First-principles data

With r2SCAN, we obtain for Ge5Sn (space group Cmc21) a unit-cell edge length a of 12.31 angstrom, a unit-cell edge length b of 7.105 angstrom, a lattice parameter c of 6.766 angstrom, a crystallographic density Dx of 5.410 g/cm3, a ⟨dNN⟩ of 2.488 angstrom and a closest contact distance among atoms other than hydrogen of 2.456 angstrom.

Calculations on Se substituting for S in PdS (space group P42/mmc) (2.78% Se) with r2SCAN yield a unit-cell edge length a of 3.503 angstrom, a lattice parameter c of 6.176 angstrom, an average of the 4 shortest interatomic distances from the doping site of 2.408 angstrom and a relative change in mean atomic volume of 0.471 %.

With PBEsol, we obtain for HfCrN (space group P4/nmm) a unit-cell edge length a of 3.097 angstrom, a lattice parameter c of 7.265 angstrom, a crystallographic density Dx of 11.65 g/cm3, a ⟨dNN⟩ of 2.088 angstrom and a shortest interatomic contact of 2.034 angstrom.

Calculations on Pb7S4Se3 (space group Cm) with r2SCAN yield a unit-cell edge length a of 7.422 angstrom, a unit-cell edge length b of 4.286 angstrom and a lattice parameter c of 24.62 angstrom.

Calculations on a substitutional Hf impurity at the Zr site (Hf_Zr) in InMn4Zr (space group F-43m) (substituted fraction x = 1/4) with r2SCAN yield a unit-cell edge length a of 7.458 angstrom, an average of the 16 shortest interatomic distances from the doping site of 3.113 angstrom and a relative change in mean atomic volume of -0.519 %.

Calculations on a substitutional Co impurity at the Ni site (Co_Ni) (site 1 of 2) in Al6Cu3Ni2Pt (space group P4mm) (substituted fraction x = 1/8) with r2SCAN yield a unit-cell edge length a of 2.907 angstrom, a lattice parameter c of 18.13 angstrom, an average of the 14 shortest interatomic distances from the doping site of 2.647 angstrom and a relative change in mean atomic volume of 0.117 %.

Calculations on a substitutional Te impurity at the As site (Te_As) in AsB4PSb2 (space group R3m) (substituted fraction x = 1/4) with r2SCAN yield a unit-cell edge length a of 3.540 angstrom, a lattice parameter c of 34.61 angstrom, an average of the 4 shortest interatomic distances from the doping site of 2.276 angstrom and a relative change in mean atomic volume of 1.889 %.

With PBEsol, we obtain for Ca2ZnNSb (space group P4/mmm) a unit-cell edge length a of 4.947 angstrom, a lattice parameter c of 4.000 angstrom, a crystallographic density Dx of 4.772 g/cm3, a ⟨dNN⟩ of 2.425 angstrom and a mean interatomic distance between antimony and its 12 nearest neighbouring atoms of 3.287 angstrom.

With r2SCAN, we obtain for a substitutional As impurity at the S site (As_S) (site 1 of 2) in AgAuS4 (space group P2/c) (substituted fraction x = 1/16) a unit-cell edge length a of 8.052 angstrom, a unit-cell edge length b of 4.217 angstrom, a lattice parameter c of 8.699 angstrom, a d_avg (doped site to nearest atom) of 2.205 angstrom and a relative change in mean atomic volume of 0.276 %.

Calculations on Cs2F5Mn (space group P4/mmm) with r2SCAN (remark: not the ground state) yield a unit-cell edge length a of 6.370 angstrom and a lattice parameter c of 4.272 angstrom. Experimentally, Cs2F5Mn (P4/mmm) has a = 6.42, c = 4.229 Å (298 K, X-ray diffraction).

With r2SCAN, we obtain for Fe4PtRh (space group F-43m) a unit-cell edge length a of 6.749 angstrom.

With r2SCAN, we obtain for a substitutional Zr impurity at the Sc site (Zr_Sc) (site 3 of 4) in ordered Sc0.75Ga0.25N (space group Pmmm) (with 16.7% zirconium) a unit-cell edge length a of 3.145 angstrom, a unit-cell edge length b of 4.478 angstrom, a lattice parameter c of 12.57 angstrom, an average of the 6 shortest interatomic distances from the doping site of 2.229 angstrom and a relative change in mean atomic volume of 1.106 %.

With PBEsol, we obtain for a substitutional Li impurity at the Ni site (Li_Ni) (next to 4 Fe, 4 Ni and 4 Pt) in CoFe3Ni3Pt (space group P4mm) (substituted fraction x = 1/12) a unit-cell edge length a of 3.537 angstrom, a lattice parameter c of 7.280 angstrom, an average of the 12 shortest interatomic distances from the doping site of 2.560 angstrom and a relative change in mean atomic volume of 0.021 %.

With r2SCAN, we obtain for ordered In0.875Ga0.125S (space group Pm) (remark: doubtful) a unit-cell edge length a of 4.752 angstrom.

Calculations on a substitutional Ag impurity at the Mo site (Ag_Mo) in MoNTa (space group P4/nmm) (with 12.5% silver) with r2SCAN yield a unit-cell edge length a of 3.060 angstrom, a lattice parameter c of 7.962 angstrom, a d_avg (doped site to nearest atom) of 2.417 angstrom and a relative change in mean atomic volume of 0.727 %.

With HSE06, we obtain for Cd2MgSeTe2 (space group Cm) a unit-cell edge length a of 4.520 angstrom, a unit-cell edge length b of 9.032 angstrom and a lattice parameter c of 10.07 angstrom.

Calculations on Al6C3N2 (space group R-3m) with PBEsol yield a unit-cell edge length a of 3.259 angstrom and a lattice parameter c of 40.32 angstrom. Measurements on it find a = 3.248, c = 40.03 Å (X-ray diffraction).

With r2SCAN, we obtain for a substitutional Bi impurity at the Se site (Bi_Se) (site 3 of 3) in Cd5S3Se3Zn (space group R3) (substituted fraction x = 1/12) a unit-cell edge length a of 7.245 angstrom, a lattice parameter c of 20.77 angstrom, an average of the 4 shortest interatomic distances from the doping site of 2.801 angstrom and a relative change in mean atomic volume of 1.076 %.

With r2SCAN, we obtain for a substitutional Ca impurity at the Mg site (Ca_Mg) in chalcopyrite MgP2Si (substituted fraction x = 1/10) a unit-cell edge length a of 5.799 angstrom, a lattice parameter c of 10.05 angstrom, an average of the 4 shortest interatomic distances from the doping site of 2.737 angstrom and a relative change in mean atomic volume of 1.210 %.

Calculations on NTi3 (space group R-3c) with r2SCAN yield a unit-cell edge length a of 5.132 angstrom and a lattice parameter c of 14.48 angstrom.

Calculations on a (010)-oriented film of Ni2PPd (around 8 Å in thickness, indices relative to the ordered structure's axes) with PBEsol yield a unit-cell edge length a of 3.447 angstrom, a unit-cell edge length b of 6.489 angstrom, a ⟨dNN⟩ of 2.252 angstrom and a thickness d from the bottommost to the topmost atom of 7.097 angstrom.

With PBEsol, we obtain for N4Nb2TaV (space group P3m1) a unit-cell edge length a of 2.889 angstrom, a lattice parameter c of 11.21 angstrom, a crystallographic density Dx of 9.712 g/cm3, a ⟨dNN⟩ of 2.165 angstrom and a shortest interatomic contact of 2.104 angstrom.

Calculations on a substitutional Ag impurity at the Au site (Ag_Au) in AuMg2Sn (space group P4/mmm) (substituted fraction x = 1/8) with r2SCAN yield a unit-cell edge length a of 3.335 angstrom, a lattice parameter c of 7.393 angstrom, an average of the 8 shortest interatomic distances from the doping site of 2.871 angstrom and a relative change in mean atomic volume of -0.398 %.

With PBEsol, we obtain for a (100)-oriented film of Co2Ni5Pd2 (around 10 Å in thickness, indices relative to the ordered structure's axes) a unit-cell edge length a of 3.551 angstrom, a unit-cell edge length b of 5.658 angstrom, a ⟨dNN⟩ of 2.416 angstrom and a thickness d from the bottommost to the topmost atom of 9.463 angstrom.

With r2SCAN, we obtain for a substitutional Ir impurity at the Al site (Ir_Al) (next to 9 Al and 3 Mn) in γ2-Al8Mn5 (substituted fraction x = 1/16) (remark: doubtful: the cells may be in different spin or electronic states, so their differences needn't come from the stated change) a unit-cell edge length a of 12.63 angstrom, a lattice parameter c of 7.977 angstrom, an average of the 12 shortest interatomic distances from the doping site of 2.634 angstrom and a relative change in mean atomic volume of -1.334 %.

With r2SCAN, we obtain for Al4As4CdS (space group Cm) a unit-cell edge length a of 6.974 angstrom, a unit-cell edge length b of 4.029 angstrom, a lattice parameter c of 16.72 angstrom, a crystallographic density Dx of 3.942 g/cm3, a ⟨dNN⟩ of 2.432 angstrom and a mean interatomic distance between arsenic and its 4 nearest neighbouring atoms of 2.468 angstrom.

Calculations on a substitutional vanadium impurity at the Hf site (site 4 of 4) in ordered HfS1.5Se0.5 (space group P3m1) (substituted fraction x = 1/12) with r2SCAN+D3(BJ) yield a unit-cell edge length a of 3.634 angstrom, a lattice parameter c of 23.82 angstrom, an average of the 6 shortest interatomic distances from the doping site of 2.505 angstrom and a relative change in mean atomic volume of -1.547 %.

With r2SCAN, we obtain for AgAsBa4 (space group P2/m) a unit-cell edge length a of 7.965 angstrom, a unit-cell edge length b of 4.760 angstrom, a lattice parameter c of 8.289 angstrom, a crystallographic density Dx of 3.868 g/cm3, a ⟨dNN⟩ of 3.254 angstrom and a mean interatomic distance between arsenic and its 6 nearest neighbouring atoms of 3.249 angstrom.

Calculations on ordered Sn0.5Ge0.5Se (space group Cm) with PBEsol yield a unit-cell edge length a of 7.023 angstrom, a unit-cell edge length b of 4.056 angstrom and a lattice parameter c of 27.03 angstrom.

With r2SCAN, we obtain for Hf6IrSb2 (space group P31m) a unit-cell edge length a of 7.784 angstrom and a lattice parameter c of 3.614 angstrom.

With r2SCAN, we obtain for BiGaGe2 (space group I-42d) a unit-cell edge length a of 6.023 angstrom and a lattice parameter c of 12.12 angstrom.

With r2SCAN, we obtain for As2YbZn2 (space group P-3m1) a unit-cell edge length a of 4.155 angstrom and a lattice parameter c of 6.815 angstrom. Measurements on As2YbZn2 (P-3m1) find a = 4.16 Å (powder, Guinier X-ray diffraction).